Calculated properties

At the HSE06@PBE level, a sheet of GaS (R-3m) (1 layer) shows an ionization potential of 6.81 eV. In experiments on GaS (P63/mmc), the ionisation energy is 6.5 eV (ultraviolet photoemission in ultrahigh vacuum).
At the DFT (PBEsol) level, the (10-10) surface of Al1 In1 S3 (#194) (film 10.2 angstroms in thickness) shows an ionization potential of 5.65 eV.
At the DFT (LDA) level, a sheet of PtS2 (P-3m1) (3 layers) shows an ionization potential of 5.60 eV.
According to DFT (LDA), the (0001) surface of alpha-quartz germanium oxide (film 7.7 angstroms in thickness) has an ionization potential of 8.53 eV.
According to DFT (PBEsol), the (100) surface of Cd2 Se3 Zn1 (#119) (film 4.3 angstroms in thickness) has an ionization potential of 5.74 eV.
According to DFT (r2SCAN), the (110) surface of indium(III) antimonide (film 9.4 angstroms in thickness) has an ionization potential of 4.79 eV. Measurements on the (110) surface of InSb (F-43m) find an ionisation energy of 4.84 eV (single crystal, (110) face, 1x1 surface).
According to DFT (LDA), the (100) surface of β-gallia (film 11.9 angstroms in thickness) has an ionization potential of 7.38 eV.
According to PW91, the (11-20) surface of ordered CdS<sub>0.8</sub>Se<sub>0.2</sub> (#160) (film 6.2 angstroms in thickness) has an ionization potential of 5.72 eV.
At the DFT (PBE) level, the (010) surface of Bi3 Sb1 Se1 Te5 (#8) (film 8.6 angstroms in thickness) shows an ionization potential of 4.99 eV.
At the DFT (PBEsol) level, the (11-20) surface of ordered PbS<sub>0.5</sub>Se<sub>0.5</sub> (#166) (film 4.3 angstroms in thickness) shows an ionization potential of 4.77 eV.
According to PBE+D3(BJ), the (10-10) surface of In3AlGa2P3As3 (P31m) (6.2 Å film) has an ionization potential of 5.25 eV.
According to HSE06@PBE, the (110) surface of gallium(III) arsenide (film 6.1 angstroms in thickness) has an ionization potential of 5.37 eV. In the lab, it shows an ionisation energy of 5.5 eV (zinc blende, single crystal, (110) face, cleaved in UHV).
At the DFT (PBE) level, the (0001) surface of beta-Ge3N4 (P63/m) (4.6 Å film) shows an ionization potential of 6.02 eV.
At the PBE+D4 level, the (010) surface of sinoite (disilicon dinitride oxide) (film 11.0 angstroms in thickness) shows an ionization potential of 6.60 eV.
At the optB88-vdW level, the (11-20) surface of ordered Ba<sub>0.5</sub>Ca<sub>0.5</sub>F<sub>2</sub> (#166) (film 6.2 angstroms in thickness) shows an ionization potential of 6.48 eV.
According to r2SCAN+rVV10, the (10-10) surface of Br5 Mg4 P1 (#189) (film 13.6 angstroms in thickness) has an ionization potential of 5.79 eV.
According to DFT (LDA), the (10-10) surface of magnesium sulphide (#186) (film 3.4 angstroms in thickness) has an ionization potential of 6.34 eV.
According to HSEsol, the (11-20) surface of hexagonal-diamond germanium (H-passivated thin film, t = 10.0 Å) has an ionization potential of 4.91 eV.
According to PBE+D3(BJ), the (11-20) surface of Al1 Ga1 O3 (#161) (film 4.9 angstroms in thickness) has an ionization potential of 6.90 eV.
At the DFT (PBE) level, the (010) surface of FeAsS (P21/c) (11.2 Å film) (remark: doubtful) shows an ionization potential of 4.77 eV.
At the DFT (r2SCAN) level, the (11-20) surface of As1 Ga2 N1 (#156) (film 5.4 angstroms in thickness) shows an ionization potential of 5.28 eV.
At the PW91 level, the (010) surface of Bi1 Cu1 Se1 Te1 (#26) (film 4.4 angstroms in thickness) shows an ionization potential of 4.64 eV.
According to PBEsol+D3, the (11-20) surface of BiSb (R3m) (8.9 Å film) has an ionization potential of 4.42 eV.
According to HSEsol, the (110) surface of chalcopyrite cadmium germanium diarsenide (#122) (film 12.6 angstroms in thickness) has an ionization potential of 5.41 eV.